DFT results

According to GGA-PBEsol, a neutral Ta vacancy in TaW6Mo (P2/m) (32-atom cell) has a mean outward shift of the defect site's first shell of neighbours of -0.053 Å and a largest shift of a host atom of 0.106 Å.

According to PBE+D3(BJ), a (11-20) slab of Cd2SSe (R3m) (d_slab = 6.3 Å) has an ionization energy of 5.73 eV.

At the PET-OMAD-S (machine-learned potential) level, Ag4Al3In (P-6m2) shows an elastic constant C44 of 24.51 GPa, a highest zone-centre vibration of the computed cell of 252.7 cm⁻¹, an energy of mixing from AgAl and AgIn in the P-6m2 structure of 25.39 meV/atom, a Poisson's ratio (Hill average) of 0.390, a longitudinal speed of sound in a polycrystal of 3.943 km/s and a transverse speed of sound in a polycrystal of 1.677 km/s.

According to PBE+rVV10L, tellurium-site chlorine (Cl_{Te}) in cubic CdTe (1 in every 16 substituted) (remark: doubtful: it includes the strain energy of another functional's geometry) has a substitution energy of 0.14 eV.

At the r²SCAN level, Ga4Al2N5P (P3m1) shows a density of states within about 0.4 eV of the Fermi level of 0.038 states/eV per atom.

According to GGA-PBEsol, sulfur-site bismuth (Bi_{S}) in Pb2SSe (R-3m) (1 in every 7 substituted) has a lattice constant a of 4.269 Å, a lattice constant c of 20.92 Å, a mean distance from the doped site to its 6 nearest neighbours of 3.123 Å and a change in volume per atom of 1.798 %.

According to PBE+D3, a (110) slab of LaO (Fm-3m) (d_slab = 9.0 Å) has a work function of 2.36 eV.

According to DFT-LDA, a (110) slab of AuCu2Sn3 (C2/m) (d_slab = 8.2 Å) has a computed band gap of 0.00 eV.

According to DFT-LDA, a (110) slab of lime (CaO) (d_slab = 13.3 Å) has a computed smallest direct gap of 2.366 eV. Experimentally, bulk CaO (Fm-3m) has a smallest direct gap of 7.08 eV (assigned to Γ though others put the least direct gap at X, at an unstated temperature).

At the PET-OMat-S (machine-learned potential) level, a freestanding sheet of ZrTaSnS6 (Cm) (1-layer slab) (remark: doubtful: it includes the strain energy of another functional's geometry) shows an energy of formation of -0.96 eV/atom.

According to vdW-DF-cx, a (001) slab of rock-salt RbCl (d_slab = 16.3 Å) (remark: doubtful: it includes the strain energy of another functional's geometry) has a surface energy of 0.21 J/m2.

According to r²SCAN, a neutral molybdenum monovacancy (V_{Mo}) in Zr2NbMoN4 (Pmm2) (simulation box of 32 atoms) has a density of states within about 0.4 eV of the Fermi level of 0.392 states/eV per atom.

At the PBE+D3(BJ) level, a sheet of MnBiInTe4 (R3m) (1 layer) shows a net moment of 0.71 μB/atom.

According to PET-OMat-S (machine-learned potential), a (100) slab of CoNiSi4 (C2/m) (d_slab = 12.3 Å) has a surface energy of 1.30 J/m2.

At the optB86b-vdW level, a (010) slab of Ti2CrN3 (Immm) (d_slab = 8.3 Å) shows a work function of 3.60 eV.

According to r2SCAN0+D4, the (010) surface of Cd3ZnO4 (C2/m) (8.2 Å film) (remark: doubtful: the step to a band edge, which was taken from another method's bands, may not hold here) has a computed smallest direct gap of 1.734 eV. Experiment gives bulk Cd3ZnO4 (alloy, Fm-3m) an optical gap of 2.8 eV.

At the GGA-PBE level, In2AlGaAs2Sb2 (Pm) shows an energy of mixing from InGaAsSb and InAlAsSb in the R3m structure of 0.777 meV/atom.

At the r²SCAN level, a (010) slab of Hf2TiCN2 (Imm2) (d_slab = 9.0 Å) (remark: doubtful: it includes the strain energy of another functional's geometry) shows a surface energy of 1.65 J/m2.

According to DFT-LDA, InGaBN3 (P6_3/m) has a hole mass (harmonic mean over directions) of 1.367 m_e.

At the GGA-PBEsol level, a neutral nitrogen monovacancy (V_{N}) (next to 3 Si) in Zr3Si3N8 (R3) (simulation box of 28 atoms) shows a net spin moment of the cell of 1 μB and a largest spin moment on one atom of 0.032 μB.

According to GGA-PBEsol, a thin film exposing the (001) face of TiSi2 (roughly 8 Å in thickness, outermost Ti sites occupied by Zr) has a density of states within about 0.2 eV of the Fermi level of 0.563 states/eV per atom.

At the GGA-PBEsol level, a (010) slab of Ta2WCN2 (Amm2) (d_slab = 7.3 Å) shows a surface energy of 3.70 J/m2.

At the GGA-PBEsol level, Co (Fm-3m) shows a density of states within about 0.4 eV of the Fermi level of 1.159 states/eV per atom, a spin polarisation near the Fermi level of -58.88 % and a largest spin moment on one atom of 1.592 μB. Measurements on Co (cubic close-packed (fcc), nanocrystalline, Fm-3m) find an ordered moment of 1.8 μB (film, 21.6 nm, for Co, 300 K, SQUID magnetometry).

According to GGA-PBEsol, AlBN2 (R3m) has a lattice constant a of 2.847 Å, a lattice constant c of 14.01 Å, a density of 3.333 g/cm³, a mean distance to the nearest neighbour of 1.642 Å and a shortest distance between two atoms of 1.519 Å.